Computed values

Crystal	Symmetry	Case	Method	Remark	Result	measured
trigonal Hg<sub>3</sub>Mg<sub>2</sub>Er	P-3m1	-	LDA	-	bulk modulus 74 GPa	-
rhombohedral AlGa<sub>2</sub>O<sub>4</sub>	R3m	-	HSE06	-	calculated least direct gap 3.11 eV	-
rhombohedral Mo<sub>3</sub>Cu<sub>3</sub>AsS<sub>3</sub>	R-3	-	r2SCAN	-	volume 15 Å³/atom	-
SiCH3	P-3, No. 147	-	r2SCAN+rVV10	-	density 1.44 g/cm³; energy above competing phases 68 meV/atom; cohesive energy 4.06 eV/atom	-
YZr5O12	P1	-	r2SCAN	-	energy of formation -3.6 eV/atom	-
BaCu2O4	Pnma	-	r2SCAN+U	-	bulk modulus 59 GPa	-
monoclinic GeS	P2<sub>1</sub>/m	-	r2SCAN+rVV10	-	net moment 0.0 μB/atom	-
rhombohedral HgCa<sub>3</sub>O<sub>4</sub>	R-3	-	HSE06	-	calculated band gap 2.7 eV	-
monoclinic Ta<sub>10</sub>Sb<sub>5</sub>As<sub>2</sub>I	Pm	-	r2SCAN+rVV10	-	energy of formation -0.2 eV/atom	-
tetragonal ZnAgPt<sub>2</sub>	P4/mmm	-	r2SCAN	-	density 15.41 g/cm³; cohesive energy 4.25 eV/atom; states at Fermi level 0.304 per eV per atom	-
BiIrS	P213	-	r2SCAN+rVV10	-	shear modulus 84 GPa; Young's modulus 211 GPa	-
hexagonal Nb<sub>3</sub>AlO<sub>6</sub>	P6<sub>3</sub>22	-	r2SCANh	-	energy of formation -2.7 eV/atom	-
rhombohedral perovskite CuLaO<sub>3</sub>	-	temperature: 300	Boltzmann equation in the hybrid HSE06	without scattering by spins	mean lattice thermal conductivity in HSE06 at 300 K 2.7 W/(m K); lattice thermal conductivity in its worst direction at 300 K by the Boltzmann equation in HSE06 2.48 W/(m K); ratio of the best direction's lattice thermal conductivity to the worst's at 300 K by the Boltzmann equation in HSE06 1.27	-
cubic BiNaTe<sub>2</sub>	Fd-3m	temperature: 300	r2SCAN+rVV10	-	lattice thermal conductivity along c at 300 K by the Boltzmann equation in r2SCAN 1.19 W/(m K)	BiNaTe2 (alloy, Fm-3m): thermal conductivity 0.64 W/(m K) (300 K)
orthorhombic TaSn<sub>2</sub>Pb<sub>4</sub>AsO<sub>13</sub>	Pmn2<sub>1</sub>	-	r2SCAN	-	lattice thermal conductivity in its best direction at 300 K by the Boltzmann equation in r2SCAN 1.21 W/(m K)	-
LaSb2O	Pmn21	-	r2SCAN, from the optical spectrum	-	plasma energy of the free electrons 1.95 eV	-
CsSm5Te8	C2/m	-	HSE06	without spin-orbit coupling	complexity factor of the electrons in HSE06 1.8; electron mass in HSE06, in the lightest direction 0.22 mₑ; electron mass in HSE06, in the heaviest direction 1.68 mₑ; least vertical distance from the electrons' band to the next, near its edge, in HSE06 0.31 eV; assured complexity factor of the electrons in HSE06 1.7; assured density-of-states mass of the electrons in HSE06 0.68 mₑ	-
rhombohedral In<sub>3</sub>Te (0001)	R-3m	-	r2SCAN+rVV10	-	surface energy 0.5 J/m2	-
ScCu3Ga2	P63/mmc	-	r2SCAN	-	density 7.20 g/cm³; energy above competing phases 35 meV/atom; cohesive energy 3.88 eV/atom; states at Fermi level 0.30 per eV per atom	-
Ti2CO	R-3m	spin-orbit: if heavy	phonons alone in r2SCAN, at 300 K	-	phonon-limited resistivity at 300 K 15.48 μΩ cm; mean free path of electrons at 300 K in r2SCAN, with any correction for spin-orbit coupling 6.0 nm	-
trigonal Al<sub>2</sub>La<sub>3</sub>I<sub>4</sub>	P3m1	-	r2SCAN	-	bulk modulus 17 GPa	-
Ca2Cu3Zn8Al6	R-3m	-	PBEsol	-	density 5.36 g/cm³; states at Fermi level 0.23 per eV per atom	-
monoclinic BeTaB	C2/m	-	r2SCAN	-	bulk modulus 252 GPa	-
tetragonal Ti<sub>2</sub>Ga<sub>2</sub>O<sub>7</sub>	I4/m	-	r2SCAN	-	shear modulus 79 GPa; Young's modulus 207 GPa	-
orthorhombic InCuK<sub>2</sub>Sb<sub>2</sub>	Ibam	-	r2SCAN+rVV10	-	net moment 0.0 μB/atom	-
wurtzite AlN	P6<sub>3</sub>mc	temperature: 300, grain: 20	Boltzmann equation in r2SCAN+rVV10	-	mean lattice thermal conductivity at 300 K by the Boltzmann equation in r2SCAN 346.47 W/(m K); lattice thermal conductivity in its worst direction at 300 K by the Boltzmann equation in r2SCAN 320.52 W/(m K); ratio of the best direction's lattice thermal conductivity to the worst's at 300 K by the Boltzmann equation in r2SCAN 1.12; mean width of the phonons, as a share of their frequency, at 300 K by the Boltzmann equation in r2SCAN 0.19 %; share of the lattice thermal conductivity that is tunnelling between modes at 300 K by the Boltzmann equation in r2SCAN 0.03 %; mean lattice thermal conductivity in r2SCAN with dispersion forces at 300 K in grains of 20 nm 36.8 W/(m K)	thermal conductivity 285 W/(m K) (300 K)
tetragonal Cr<sub>3</sub>Li<sub>8</sub>Si<sub>6</sub>F<sub>6</sub> (001)	I4/mmm	-	r2SCAN	-	surface energy 0.3 J/m2	-
triclinic C<sub>3</sub>H<sub>5</sub>NS<sub>2</sub>	P-1	-	r2SCAN+rVV10	-	net moment 0.0 μB/atom	-
NaAuO2	C2/m	-	r2SCAN	-	energy of formation -0.9 eV/atom	-
monoclinic CuCsPTe<sub>2</sub>Se	P2<sub>1</sub>/c	-	HSE06	-	lattice thermal conductivity in its best direction at 300 K by the Boltzmann equation in HSE06 0.77 W/(m K)	-
BaHgCdSb2	Pnma	temperature: 600, bands: hse06, carriers: electrons, doping: 19	r2SCAN's bands fitted to HSE06's (with spin-orbit coupling)	-	band gap of the bands used, in HSE06 with spin-orbit coupling 0.18 eV	-
tetragonal MoO<sub>2</sub>F	P4/mmm	-	r2SCAN	-	net moment 0.0 μB/atom	-